Crystal  Symmetry  System  Method  Remark  Result  lab value
sodium iodide  I4/mmm  Hg on the Na site (Hg$_{\mathrm{Na}}$), biaxial ε$_{∥}$ = -1.2% on (001), doping level 1/16  DFT (PBE)  -  calculated max. energy gap near E$_{F}$ 1.916 eV; calculated energy of the lowest unoccupied state relative to the highest occupied state 0.000 eV  undoped NaI (Fm-3m): band gap = 5.8 eV
AlGaN2  P3m1  -  rVV10  -  calculated max. energy gap near E$_{F}$ 2.670 eV; calculated energy of the lowest unoccupied state relative to the highest occupied state 2.670 eV  -
CdI2-type platinum(IV) oxide  -  Br on the O site (Br$_{\mathrm{O}}$), 1-in-18 replacement  TPSS  doubtful: the moment doesn't fit the electron count, so bands are partly filled on this k-mesh  calculated max. energy gap near E$_{F}$ 0.821 eV; calculated energy of the lowest unoccupied state relative to the highest occupied state 0.000 eV  PtO2 (P-3m1): band gap = 1.8 eV (nanostructure, quoted from Jin et al.)
aluminum antimonide  P3m1  neutral Al-on-Sb antisite (Al$_{\mathrm{Sb}}$), biaxially strained by +1% in the (0001) plane, cell of 36 atoms  HSEsol  doubtful  calculated max. energy gap near E$_{F}$ 0.646 eV; net μ$_{spin}$ per cell 2 μ_B  undoped AlSb (sphalerite, F-43m): band gap = 1.6 eV (298 K)
Al$_{2}$Ga$_{5}$Sb$_{7}$  Imm2  -  HSE06@PBE  -  calculated max. energy gap near E$_{F}$ 0.962 eV; calculated energy of the lowest unoccupied state relative to the highest occupied state 0.962 eV  -
Mg2Zn3O5  Imm2  N substituting for O (site 3 of 3), 20% N  HSE06+D4  doubtful  calculated max. energy gap near E$_{F}$ 1.751 eV; net μ$_{spin}$ per cell 0.500 μ_B; largest local spin magnetic moment μ$_{spin}$ 0.347 μ_B  Zn0.6Mg0.4O (alloy, wurtzite, P63mc): optical gap = 4.35 eV (film, 298 K, approximate, excitonic absorption edge, barrier layers, optical transmittance)
Ge$_{4}$N$_{8}$SiSn  R3m  neutral vacant Ge site (Va$_{\mathrm{Ge}}$) (4-fold site), 28-atom simulation cell  HSEsol  doubtful: the moment doesn't fit the electron count, so bands are partly filled on this k-mesh  calculated max. energy gap near E$_{F}$ 1.771 eV; calculated energy of the lowest unoccupied state relative to the highest occupied state 0.000 eV; net μ$_{spin}$ per cell 1.5 μ_B; largest local spin magnetic moment μ$_{spin}$ 0.582 μ_B  -
Ca2Ge  Pnma  As substituting for Ge, 25% As  r2SCAN meta-GGA  -  calculated max. energy gap near E$_{F}$ 0.862 eV; calculated energy of the lowest unoccupied state relative to the highest occupied state 0.000 eV  -
Ge$_{3}$N$_{16}$Si$_{9}$  P1  neutral Ge-on-Si antisite (Ge$_{\mathrm{Si}}$) (site 4 of 9), 28-atom simulation cell  HSE06@PBE  -  calculated max. energy gap near E$_{F}$ 5.378 eV; calculated energy of the lowest unoccupied state relative to the highest occupied state 5.378 eV  -
tungsten sulfoselenide  P3m1  -  r2SCAN meta-GGA  -  calculated max. energy gap near E$_{F}$ 0.849 eV; calculated energy of the lowest unoccupied state relative to the highest occupied state 0.849 eV  WSeS (R3m): optical gap = 1.77 eV (film, 1 layer, 295 K, micro-photoluminescence peak)
TiSnS3Se  P3m1  -  PBE0  -  calculated max. energy gap near E$_{F}$ 1.288 eV; calculated energy of the lowest unoccupied state relative to the highest occupied state 1.288 eV  -
GeSi2N4  Pm  neutral Ge vacancy (site 2 of 2), 28-atom cell  HSE06 hybrid DFT  -  calculated max. energy gap near E$_{F}$ 3.199 eV; calculated energy of the lowest unoccupied state relative to the highest occupied state 0.000 eV; net μ$_{spin}$ per cell 4 μ_B; largest local spin magnetic moment μ$_{spin}$ 0.790 μ_B  -
lithium sulphide  Immm  P on the S site (P$_{\mathrm{S}}$), biaxial ε$_{∥}$ = +3.6% on (110), doping level 1/16  HSE06@PBE  -  calculated max. energy gap near E$_{F}$ 2.213 eV; calculated energy of the lowest unoccupied state relative to the highest occupied state 1.308 eV; net μ$_{spin}$ per cell 1 μ_B; largest local spin magnetic moment μ$_{spin}$ 0.246 μ_B  -
MgO$_{3}$Sn$_{2}$  P2$_{1}$/m  neutral Mg-on-Sn antisite (Mg$_{\mathrm{Sn}}$) (site 1 of 2), 24-atom simulation cell  r²SCANh  -  calculated max. energy gap near E$_{F}$ 2.235 eV; calculated energy of the lowest unoccupied state relative to the highest occupied state 2.235 eV  -
Mg4ZnO5  R-3m  Sb substituting for Zn, 1 in 4  DFT (PBEsol)  -  calculated max. energy gap near E$_{F}$ 2.060 eV; calculated energy of the lowest unoccupied state relative to the highest occupied state 0.000 eV  -
MoS$_{4}$W  P$\bar{6}$m2  -  PBE+D3(BJ)  -  calculated max. energy gap near E$_{F}$ 0.815 eV; calculated energy of the lowest unoccupied state relative to the highest occupied state 0.815 eV  MoS4W (alloy, P63/mmc): band gap = 1.4 eV (photoluminescence at ambient conditions)
C$_{2}$HfSi  P3m1  P on the C site (P$_{\mathrm{C}}$) (site 3 of 6), 16.7% P doping  HSE06 hybrid DFT  doubtful  calculated max. energy gap near E$_{F}$ 1.021 eV; net μ$_{spin}$ per cell 0.040 μ_B; largest local spin magnetic moment μ$_{spin}$ 0.011 μ_B  -
B$_{2}$K$_{3}$Na$_{3}$S$_{6}$  P$\bar{1}$  -  HSE06 hybrid DFT  -  calculated max. energy gap near E$_{F}$ 3.738 eV; calculated energy of the lowest unoccupied state relative to the highest occupied state 3.738 eV  -
GeHfO$_{8}$Sn$_{2}$  Cmm2  -  DFT-LDA  -  calculated max. energy gap near E$_{F}$ 1.998 eV; calculated energy of the lowest unoccupied state relative to the highest occupied state 1.998 eV  -
pre-perovskite PbTiO3  I4/m  -  r2SCAN meta-GGA  -  calculated max. energy gap near E$_{F}$ 2.741 eV; calculated energy of the lowest unoccupied state relative to the highest occupied state 2.741 eV  -
HfO$_{8}$Si$_{2}$Zr  Pm  -  HSE06 hybrid DFT  -  calculated max. energy gap near E$_{F}$ 5.912 eV; calculated energy of the lowest unoccupied state relative to the highest occupied state 5.912 eV  -
δ-gallium(II) selenide  P6$_{3}$mc  -  HSE06+D3(BJ)  -  calculated max. energy gap near E$_{F}$ 1.659 eV; calculated energy of the lowest unoccupied state relative to the highest occupied state 1.659 eV  GaSe (P63mc): band gap = 3.5 eV (film, 1 layer, 77 K, scanning tunnelling spectroscopy)
GaO$_{3}$Y  R32  neutral Ga-on-Y antisite (Ga$_{\mathrm{Y}}$), 40-atom simulation cell  DFT (PBEsol)  -  calculated max. energy gap near E$_{F}$ 2.871 eV; calculated energy of the lowest unoccupied state relative to the highest occupied state 2.871 eV  -
Mo$_{4}$S$_{6}$SeTe  Cm  -  HSE06 hybrid DFT  -  calculated max. energy gap near E$_{F}$ 0.978 eV; calculated energy of the lowest unoccupied state relative to the highest occupied state 0.978 eV  -